Computed values

[r2SCAN+U] InMn₂SbO₆ (R3): bulk modulus = 154 GPa
[r²SCAN] Zr₂Na₄Si₃O₁₂ (R-3c): magnetic moment = 0.0 μB/atom
[r²SCAN] Zn₃BeO₄ (zinc beryllium oxide) (I-42m): volume = 10 Å³/atom
[r2SCAN+U] Mg₂Ni₃O₈ (magnesium nickel oxide) (C2/m): formation energy = -1.5 eV/atom
[r2SCAN+D4] Te₄O₉ (R-3): formation energy = -1.1 eV/atom
[r²SCAN] TmNb₃MoS₈ (thulium niobium molybdenum sulfide) (P6₃/mmc): volume = 20 Å³/atom
[r²SCAN] α-Fe2O3 (R-3c): formation energy = -1.7 eV/atom [experiment: formation enthalpy = -824.2 kJ/mol]
[r²SCAN] intermetallic Ti₄Re₂OsPd(101) surface (P4/mmm): surface energy = 2.7 J/m2
[r²SCAN] NaLi15O8 (F-43m): bulk modulus = 82 GPa
[BEEF-vdW, on RPBE's structures] intermetallic CoPt₈(301) surface (I4/mmm): adsorption energy of O by BEEF-vdW = 1.02 eV, adsorption energy of CO by BEEF-vdW = -1.47 eV, adsorption energy of O less that of CO by BEEF-vdW = 2.49 eV
[r2SCAN+rVV10] Co₃HfMgCaNaSi₃ (P4/nmm): density = 4.92 g/cm³, energy above competing phases = 58 meV/atom, cohesive energy = 4.60 eV/atom, states at Fermi level = 0.45 per eV per atom
[r2SCAN0] ScNb₃O₆ (scandium niobium oxide) (P6₃22): theoretical band gap = 2.8 eV
[r2SCAN+U] NiSnO3 (R-3), neutral O vacancy: change of the net moment by a vacancy = 0.00 μB
[HSE06] CuAcTeSe (P2₁/c): theoretical least direct gap = 1.35 eV, theoretical band gap with spin-orbit coupling = 1.09 eV
[r²SCAN] Li₂BaRuSi (lithium barium ruthenium silicide) (P4/nmm): shear modulus = 15 GPa, Young's modulus = 38 GPa
[r2SCAN+rVV10] NbIrPt₆B (niobium iridium platinum boride) (P4/mcc): density = 18.36 g/cm³, energy above competing phases = 280 meV/atom, cohesive energy = 6.55 eV/atom, states at Fermi level = 0.77 per eV per atom
[r2SCAN+U] LiMnVO₄ (lithium manganese vanadium oxide) (Cmcm): density = 3.71 g/cm³, energy above competing phases = -5 meV/atom
[r2SCAN+rVV10] W5Mo4S30 (P3), (0001) surface, against: water: semilocal ionisation energy = 5.84 eV, semilocal electron affinity = 4.01 eV
[r²SCAN] PrOsSi (praseodymium osmium silicide) (P4/nmm): density = 9.38 g/cm³, energy above competing phases = -43 meV/atom, states at Fermi level = 0.64 per eV per atom
[PBEsol] LuTiSi (lutetium titanium silicide) (I4/mmm): shear modulus = 51 GPa, Young's modulus = 131 GPa
[r2SCAN+rVV10] MnCl₂ (manganese chloride) (P-3m1): formation energy = -1.7 eV/atom [experiment: MnCl2 (R-3m): formation enthalpy = -481.4 kJ/mol (298 K, quoted from the National Bureau of Standards tables)]
[r2SCAN+rVV10] intermetallic PtAg₂(201) surface (C2/m): surface energy = 1.5 J/m2
[evGW0 from r2SCAN] SnSiO4 (I41/amd): least direct gap by evGW0 = 5.38 eV
[RPBE] intermetallic FePd(001) surface (C2/m), slab: large: adsorption energy of O by RPBE = 0.75 eV